rhombohedral CsNaF2 (R-3m) | revPBE | atomic volume 21.7 Å³/atom
trigonal SiSn (P3m1) | SCAN | DOS near E_F (about ±0.2 eV) 0.158 states/eV per atom
C11b NbSi2 | PBE (remark: without LO-TO splitting) | highest optical phonon frequency at Γ 323 1/cm
orthorhombic CaMgSi (Pnma), -1.5% biaxial strain in the (001) plane | PBEsol | a-axis length 7.280 Å | unit-cell edge length b 4.340 Å | length of lattice vector c 8.306 Å | ρ 2.340 g/cm3 | average nearest-neighbour interatomic distance 2.827 Å | minimum distance from Ca to its nearest neighbors 3.062 Å; vs experiment: CaMgSi (Pnma): a = 7.475, b = 4.427, c = 8.315 Å (296 K, diffraction, on the paper's own axes)
LaBiGa2O6 (P-3m1) | MACE-MPA-0 (machine-learned potential) | arithmetic mean of the Voigt and Reuss shear moduli 45.52 GPa | Hill-averaged Young's modulus 122.9 GPa | single-crystal elastic constant C11 158.4 GPa | single-crystal elastic constant C12 103.6 GPa | single-crystal elastic constant C13 132.4 GPa | single-crystal elastic constant C33 227.7 GPa
orthorhombic TaV2W3 (Cmmm) | LDA | calculated band gap E_g 0.00 eV
hexagonal Ca2AsH (P-6m2), at 6 GPa | PBEsol | electron band mass 1.36 m₀
rhombohedral CdHgSTe (R3m) | PBEsol | formation enthalpy -0.27 eV atom⁻¹
cotunnite (PbCl2) (Pnma), +4.5% biaxial strain in the (001) plane, other dimensions held | PET-OMat-S (machine-learned potential) | strain energy 16.45 meV atom⁻¹ | mean in-plane normal stress in the tension-positive convention 1.837 GPa
cubic ZnO (F-43m), -1% biaxial strain in the (111) plane | Tersoff (force field) (remark: without LO-TO splitting) | highest optical phonon frequency at Γ 673 1/cm; vs experiment: unstrained ZnO (P63mc): highest zone-centre phonon = 551.7 cm⁻¹ (single crystal, 10 K, inelastic neutron scattering)
Rb4GaVF12 (P-3m1), +3% uniaxial strain along [0001], other dimensions held | PBEsol | strain energy 0.589 meV atom⁻¹ | longitudinal stress in uniaxial tension (+) or compression (−) 0.344 GPa
AlB6N4As3 (Cm) | PET-MAD-S 1.6 (machine-learned potential) (remark: doubtful: it relaxed to a cell whose proportions differ from the given one's by over 8%; without LO-TO splitting) | highest optical phonon frequency at Γ 1098 1/cm